Simulation summary

Formula, Space group, Case, Theory, Remark, Result, measured
TaCu2In, Fm-3m, -, DFT-HSE06, -, density of states within about 0.2 eV of the Fermi level 0.364 states/eV per atom; mean Fermi velocity 4.813 10⁵ m/s, -
tetragonal AgScSe2, #122, -, MS2, doubtful: it includes the strain energy of another functional's geometry, formation energy -0.98 eV per atom, -
NiAs-type TiS, -, "-2.4% (10-10) biaxial strain, out-of-plane dimension fixed", DFT-r2SCAN, "doubtful: the average over energy may be far from the value at the Fermi level itself, and can even change the other way", density of states within about 0.2 eV of the Fermi level 0.593 states/eV per atom, -
cubic PtSb2, #225, -, DFT-HSE06, -, formation energy -0.34 eV per atom, "PtSb2 (Pa-3): formation enthalpy -159.6 kJ/mol (powder, high-temperature direct synthesis calorimetry)"